| compound | space group | system | method | result | lab value |
|---|---|---|---|---|---|
| SrCaNi4F12 | C2/m | - | BLYP | magnetization M 0.4 μB/atom | - |
| Ca4AuZn | P4/mmm | - | PBEsol | atomic volume 29 Å³ per atom | - |
| Ta3NbRu5Co | Cm | - | r²SCAN | density of electronic states g(E) within roughly 0.4 eV on either side of the Fermi level 0.541 states/eV per atom; mixing energy relative to Nb4Ru5Co and Ta4Ru5Co in the C2/m structure 3.731 meV/atom | - |
| VPt3 | Pm-3m | - | r²SCAN | density of electronic states g(E) within roughly 0.2 eV on either side of the Fermi level 0.934 states/eV per atom; spin polarization around the Fermi energy 61.44 %; highest spin magnetic moment among all atomic sites 1.736 μB | VPt3 (phase not stated): ordered moment = 1 μB (for V, 1.7 K, atomically ordered) |
| HfFe5B2 | Immm | nickel dopant on an iron site (9-fold site), 1 in 15 | LDA | density of electronic states g(E) within roughly 0.4 eV on either side of the Fermi level 0.846 states/eV per atom; spin polarization around the Fermi energy -24.10 %; net magnetic moment of the simulation cell (spin only) 23.89 μB; highest spin magnetic moment among all atomic sites 1.836 μB | - |
| Ni4Cu3Zn | I4/mmm | aluminum dopant on a zinc site, 1 in 4 | r2SCAN+SOC | density of electronic states g(E) within roughly 0.4 eV on either side of the Fermi level 1.066 states/eV per atom | - |
| CsH4AlO2F4 | C2/c | neutral hydrogen vacancy (site 2 of 2), 24-atom cell, from the pure elements | MACE-MPA-0 (machine-learned potential) | defect formation enthalpy ΔH_f 2.7 eV | - |
| La3Ta2N6 | I4/mmm | (101) surface, 7.9 Å film | HISS | theoretical energy gap 0.3 eV | - |
| Li2TaO3 | C2/m | (010) surface, 8.8 Å film | LAK | ionisation energy 4.2 eV | - |
| Ba8Pt2Pd3 | C2/m | neutral Pd-on-Pt antisite, 26-atom cell | PBEsol | density of electronic states g(E) within roughly 0.4 eV on either side of the Fermi level 0.523 states/eV per atom | - |
| 4H-SnS2 | - | hafnium dopant on a tin site, 25% Hf | optB88-vdW | theoretical largest E_g near the Fermi energy 0.871 eV; theoretical HOMO-LUMO gap 0.871 eV | undoped SnS2 (4-layer polytype, P63mc): band gap = 2.22 eV (optical absorption) |
| PtZnIn | F-43m | (110) slab, 6.5 Å film | r²SCAN | average nearest-neighbor distance 2.615 Å; geometric slab thickness excluding atomic radii 4.491 Å; minimum interatomic distance 2.576 Å | - |